Task: estimate the HSE result for Pb$_{3}$S$_{2}$Te in C2/m, monoclinic (C2/m order).
Answer: density 7.724 g/cm³, mean distance to the nearest neighbour 2.981 Å, lattice constant a 7.529 Å, lattice constant b 13.09 Å, lattice constant c 7.538 Å and β of the conventional cell 109.7 °

Task: estimate the r²SCAN result for Sr2MgHgAs4 in I-4m2.
Answer: density 5.863 g/cm³, mean distance to the nearest neighbour 2.905 Å, lattice constant a 4.171 Å, lattice constant c 22.79 Å and mean distance from the Sr site to its 8 nearest neighbours 3.259 Å

Q: What does GGA-PBEsol give for ordered MoCoSi$_{0.25}$Ge$_{0.75}$ in P$\bar{4}$3m, cubic?
A: The density is 8.398 g/cm³, the mean distance to the nearest neighbour is 2.389 Å, the lattice constant a is 5.552 Å and the mean distance from the Mo site to its 4 nearest neighbours is 2.404 Å.

Q: What does GGA-PBEsol give for MnPd$_{5}$ in Cmmm, orthorhombic?
A: The density is 11.30 g/cm³, the mean distance to the nearest neighbour is 2.707 Å, the lattice constant a is 3.845 Å, the lattice constant b is 11.60 Å, the lattice constant c is 3.870 Å and the mean distance from the Pd site to its 12 nearest neighbours is 2.732 Å.

Task: estimate the HSE result for Ba4MgO5 in I4/m.
Answer: density 5.799 g/cm³, mean distance to the nearest neighbour 2.419 Å, lattice constant a 8.320 Å, lattice constant c 5.407 Å and mean distance from the Mg site to its 6 nearest neighbours 2.398 Å

Q: What does r²SCAN give for Nb$_{3}$MoRu$_{2}$ in P4/mmm, tetragonal?
A: The density is 9.915 g/cm³, the mean distance to the nearest neighbour is 2.731 Å, the lattice constant a is 3.188 Å, the lattice constant c is 9.505 Å and the mean distance from the Nb site to its 8 nearest neighbours is 2.756 Å.

Task: estimate the GGA-PBEsol result for LiTmS$_{2}$ in R$\bar{3}$m, rhombohedral.
Answer: density 5.237 g/cm³, mean distance to the nearest neighbour 2.669 Å, lattice constant a 3.831 Å, lattice constant c 17.96 Å and mean distance from the Li site to its 6 nearest neighbours 2.667 Å
Measurements on it find a = 3.829, c = 18.48 Å.

Task: estimate the r²SCAN result for Ta$_{2}$Re$_{4}$Mo in C2/m, monoclinic.
Answer: density 18.18 g/cm³, mean distance to the nearest neighbour 2.709 Å, lattice constant a 9.507 Å, lattice constant b 4.434 Å, lattice constant c 5.238 Å and β of the conventional cell 95.68 °

Q: What does GGA-PBEsol give for TaWCo4Al2 in P4/mmm?
A: The density is 10.84 g/cm³, the mean distance to the nearest neighbour is 2.525 Å, the lattice constant a is 4.128 Å, the lattice constant c is 5.884 Å and the mean distance from the W site to its 8 nearest neighbours is 2.516 Å.

Task: estimate the r²SCAN result for KScNb$_{2}$O$_{6}$ in I$\bar{4}$2m, tetragonal.
Answer: density 5.004 g/cm³, mean distance to the nearest neighbour 2.108 Å, lattice constant a 5.512 Å, lattice constant c 7.992 Å and mean distance from the Sc site to its 12 nearest neighbours 2.783 Å

Task: estimate the r²SCAN result for Zr2WTi2C5 in R-3m (R-3m order with 25% unlike pairs).
Answer: density 7.678 g/cm³, mean distance to the nearest neighbour 2.219 Å, lattice constant a 3.172 Å and lattice constant c 77.75 Å

Task: estimate the rev-vdW-DF2 result for TiOI$_{2}$ in R3m, rhombohedral.
Answer: density 6.013 g/cm³, mean distance to the nearest neighbour 2.544 Å, lattice constant a 3.557 Å, lattice constant c 24.02 Å and mean distance from the Ti site to its 3 nearest neighbours 2.054 Å

Task: estimate the r²SCAN result for Ni3S2 in Cmcm.
Answer: density 6.642 g/cm³, mean distance to the nearest neighbour 2.280 Å, lattice constant a 3.206 Å, lattice constant b 11.05 Å, lattice constant c 6.780 Å and mean distance from the S site to its first shell of neighbours 2.356 Å
Measurements on Ni3S2 (heazlewoodite, R32) find a density of 5.82 g/cm³ (measured specific gravity, natural mineral).

Task: estimate the r²SCAN result for Ni$_{3}$Au$_{3}$Ga$_{2}$ in Pmmm, orthorhombic.
Answer: density 13.50 g/cm³, mean distance to the nearest neighbour 2.606 Å, lattice constant a 3.788 Å, lattice constant b 3.890 Å, lattice constant c 7.568 Å and mean distance from the Au site to its 12 nearest neighbours 2.726 Å

Task: estimate the r²SCAN result for double perovskite Sr2AlTaO6 in Fm-3m (+1% biaxial strain in the (110) plane).
Answer: density 6.627 g/cm³, mean distance to the nearest neighbour 2.093 Å, shortest distance from Al to its first shell of neighbours 1.917 Å, longest distance from Al to its first shell of neighbours 1.940 Å and strain normal to the (110) plane -0.580 %

Q: What does GGA-PBEsol give for germanium disulphide in Ibam, orthorhombic?
A: The density is 2.757 g/cm³, the mean distance to the nearest neighbour is 2.234 Å, the lattice constant a is 6.688 Å, the lattice constant b is 8.386 Å, the lattice constant c is 5.875 Å and the mean distance from the S site to its 3 nearest neighbours is 2.611 Å.
Experimentally, GeS2 (phase not stated) has a density of 3.01 g/cm³.

Q: What does r²SCAN give for Ca$_{2}$ZnO$_{2}$I$_{2}$ in C2/m, monoclinic?
A: The density is 4.385 g/cm³, the mean distance to the nearest neighbour is 2.360 Å, the lattice constant a is 11.27 Å, the lattice constant b is 4.033 Å, the lattice constant c is 8.409 Å and the β of the conventional cell is 121.3 °.

Q: What does r2SCAN+D3(BJ) give for ordered WS$_{1.5}$Se$_{0.5}$ in R3m, rhombohedral (R3m order with 15% unlike pairs)?
A: The density is 8.088 g/cm³, the mean distance to the nearest neighbour is 2.436 Å, the lattice constant a is 3.200 Å and the lattice constant c is 75.42 Å.

Q: What does rev-vdW-DF2 give for Al6Te2Se3S in P3m1?
A: The density is 3.586 g/cm³, the mean distance to the nearest neighbour is 2.515 Å, the lattice constant a is 3.847 Å, the lattice constant c is 24.78 Å and the mean distance from the Al site to its 4 nearest neighbours is 2.537 Å.

Task: estimate the GGA-PBEsol result for Pd$_{5}$Al in P4/mmm, tetragonal.
Answer: density 10.79 g/cm³, mean distance to the nearest neighbour 2.644 Å, lattice constant a 2.807 Å, lattice constant c 10.92 Å and mean distance from the Pd site to its 12 nearest neighbours 2.752 Å

Task: estimate the r²SCAN result for Mn$_{2}$ZrCSi in Cmcm, orthorhombic (spins alternating (100) planes).
Answer: density 6.232 g/cm³ and mean distance to the nearest neighbour 2.057 Å

Q: What does GGA-PBEsol give for TiZr$_{2}$CrN$_{4}$ in R3m, rhombohedral?
A: The density is 6.828 g/cm³, the mean distance to the nearest neighbour is 2.156 Å, the lattice constant a is 3.108 Å, the lattice constant c is 29.50 Å and the mean distance from the Zr site to its 6 nearest neighbours is 2.245 Å.

Task: estimate the rev-vdW-DF2 result for V$_{2}$TiSe$_{4}$Te$_{2}$ in P$\bar{6}$m2, hexagonal.
Answer: density 5.887 g/cm³, mean distance to the nearest neighbour 2.595 Å, lattice constant a 3.405 Å, lattice constant c 20.25 Å and mean distance from the Ti site to its 6 nearest neighbours 2.758 Å

Q: What does rev-vdW-DF2 give for WVSSe$_{2}$Te in P3m1, trigonal?
A: The density is 7.410 g/cm³, the mean distance to the nearest neighbour is 2.540 Å, the lattice constant a is 3.330 Å, the lattice constant c is 25.77 Å and the mean distance from the V site to its 6 nearest neighbours is 2.448 Å.

Q: What does r2SCAN+D3(BJ) give for Hf3S3Se2Te in Cm?
A: The density is 6.868 g/cm³, the mean distance to the nearest neighbour is 2.594 Å, the lattice constant a is 18.74 Å, the lattice constant b is 3.619 Å, the lattice constant c is 6.896 Å and the β of the conventional cell is 108.5 °.

Task: estimate the r2SCAN+D3(BJ) result for C$_{4}$H$_{8}$N$_{10}$S$_{8}$ in P$\bar{1}$, triclinic.
Answer: density 1.857 g/cm³, mean distance to the nearest neighbour 1.319 Å, lattice constant a 6.386 Å, lattice constant b 7.794 Å, lattice constant c 9.189 Å and mean distance from the S site to its first shell of neighbours 1.673 Å

Task: estimate the r²SCAN result for Sc$_{4}$RhCu$_{2}$Al in R$\bar{3}$m, rhombohedral.
Answer: density 5.149 g/cm³, mean distance to the nearest neighbour 2.762 Å, lattice constant a 4.629 Å, lattice constant c 22.77 Å and mean distance from the Al site to its 14 nearest neighbours 3.017 Å

Task: estimate the GGA-PBEsol result for B1 neptunium monoselenide.
Answer: density 11.52 g/cm³, mean distance to the nearest neighbour 2.835 Å, lattice constant a 5.669 Å and mean distance from the Se site to its 6 nearest neighbours 2.835 Å
In the lab, it shows a = 5.804 Å (300 K).

Task: estimate the r²SCAN result for Ti$_{3}$TaAl$_{2}$N$_{2}$ in P$\bar{6}$m2, hexagonal.
Answer: density 6.350 g/cm³, mean distance to the nearest neighbour 2.277 Å, lattice constant a 2.986 Å and lattice constant c 27.54 Å

Task: estimate the GGA-PBEsol result for Cu$_{3}$SbTe$_{4}$ in Pmm2, orthorhombic (Aem2 order).
Answer: density 6.258 g/cm³, mean distance to the nearest neighbour 2.570 Å, lattice constant a 4.231 Å, lattice constant b 8.635 Å and lattice constant c 5.976 Å

Task: estimate the r²SCAN result for YNiIn$_{5}$ in P4/mmm, tetragonal.
Answer: density 7.662 g/cm³, mean distance to the nearest neighbour 2.859 Å, lattice constant a 4.581 Å, lattice constant c 7.454 Å and mean distance from the Ni site to its 8 nearest neighbours 2.712 Å

Q: What does r²SCAN give for SnPtS$_{4}$ in P$\bar{4}$m2, tetragonal?
A: The density is 5.548 g/cm³, the mean distance to the nearest neighbour is 2.447 Å, the lattice constant a is 7.241 Å, the lattice constant c is 10.09 Å and the mean distance from the Pt site to its 6 nearest neighbours is 2.398 Å.